DFT results

zinc-blende InP (F-43m) (at 1.5 GPa) was studied in PET-MAD-S 1.6+D3(BJ) (machine-learned potential), where its direction-averaged lattice contribution to the thermal conductivity at room temperature equals 66.58 W m-1 K-1 and its mean κ<sub>lat</sub> of the monoisotopic crystal at room temperature equals 67.29 W m-1 K-1. In experiments on InP (F-43m) at ambient pressure, the thermal conductivity is 68 W/(m K) (300 K, handbook value). Within PET-OMat-S (machine-learned potential), rock-salt CaSe (biaxially strained by -1% in the (001) plane) is found to have a direction-averaged lattice contribution to the thermal conductivity at room temperature of 13.95 W m-1 K-1, an in-plane (⊥ c) lattice thermal conductivity at room temperature of 14.62 W m-1 K-1, a lattice thermal conductivity in the c direction at room temperature of 12.59 W m-1 K-1 and a mean κ<sub>lat</sub> of the monoisotopic crystal at room temperature of 15.15 W m-1 K-1.